Simulation summary

According to HSEsol, orthorhombic Na<sub>2</sub>PdS<sub>2</sub> (space group Cmc2<sub>1</sub>) has a volume of 19.5 Å³ per atom. According to GGA-PBE, monoclinic Ba<sub>3</sub>NiC<sub>2</sub>(CN)<sub>2</sub> (space group P2<sub>1</sub>/m) has a volume of 21.6 Å³ per atom. According to GGA-PBE, cubic YO(OH) (yttrium oxyhydroxide) (space group P2<sub>1</sub>3) has a volume of 11.2 Å³ per atom. According to r²SCAN, cubic magnesium hexafluorozirconate has a volume of 15.9 Å³ per atom. At the r²SCAN level, Hg9Te8 (space group P3m1) shows a volume of 35.5 Å³ per atom. At the r²SCAN level, Na2MgGe5 (space group P1) shows a volume of 22.2 Å³ per atom. According to r²SCAN, K2Mn4GeS3 (space group Amm2) has a volume of 22.6 Å³ per atom. According to r2SCAN+rVV10, orthorhombic Cs<sub>2</sub>AuCl<sub>4</sub> (space group Cmmm) has a volume of 33.0 Å³ per atom. According to r²SCAN, tetragonal CaPt<sub>4</sub>As<sub>2</sub> (space group P4<sub>2</sub>/mnm) has a volume of 17.5 Å³ per atom. At the r²SCAN level, tetragonal Os<sub>2</sub>ReO<sub>6</sub> (space group P4<sub>2</sub>/mnm) shows a volume of 10.8 Å³ per atom. At the r2SCAN+rVV10 level, cubic Be<sub>3</sub>SiB<sub>2</sub> (space group Ia-3) shows a volume of 8.5 Å³ per atom. According to r²SCAN, Sr2ZnN2 (space group I4/mmm) has a volume of 19.0 Å³ per atom. Experimentally, Sr2ZnN2 (I4/mmm) has a volume of 19.24 Å³/atom (diffraction). At the GGA-PBE level, YSbO2S (space group P2/c) shows a volume of 20.2 Å³ per atom. At the r²SCAN level, cubic LiAlO<sub>2</sub> (lithium aluminate) (space group Fd-3m) shows a volume of 7.9 Å³ per atom. Experimentally, LiAlO2 (P41212) has a volume of 10.43 Å³/atom (345 K, diffraction). According to r²SCAN, orthorhombic CsVO<sub>2</sub>F<sub>2</sub> (space group Amm2) has a volume of 16.0 Å³ per atom. According to GGA-PBE, cubic NiRuGa<sub>2</sub> (space group Fm-3m) has a volume of 13.2 Å³ per atom. According to r2SCAN+U, KMn5O10 (space group P-1) has a volume of 14.9 Å³ per atom. At the r²SCAN level, NaPd2CuZn2 (space group Cmmm) shows a volume of 16.4 Å³ per atom. According to r²SCAN, CaNiO2 (space group R-3m) has a volume of 11.0 Å³ per atom. At the r²SCAN level, orthorhombic Lu<sub>3</sub>Pd<sub>3</sub>Tl<sub>2</sub>Ga (space group Amm2) shows a volume of 20.4 Å³ per atom. According to HSE, Hf3GeO8 (space group Pca21) has a volume of 10.7 Å³ per atom. At the r2SCAN+U level, tetragonal CoI<sub>6</sub> (space group P4<sub>2</sub>/n) shows a volume of 58.7 Å³ per atom. At the r²SCAN level, orthorhombic ScNiGe (space group Pnma) shows a volume of 15.4 Å³ per atom. At the r2SCAN+rVV10 level, monoclinic Cu<sub>3</sub>Mn<sub>2</sub>O<sub>5</sub>F (space group Cm) shows a volume of 10.6 Å³ per atom.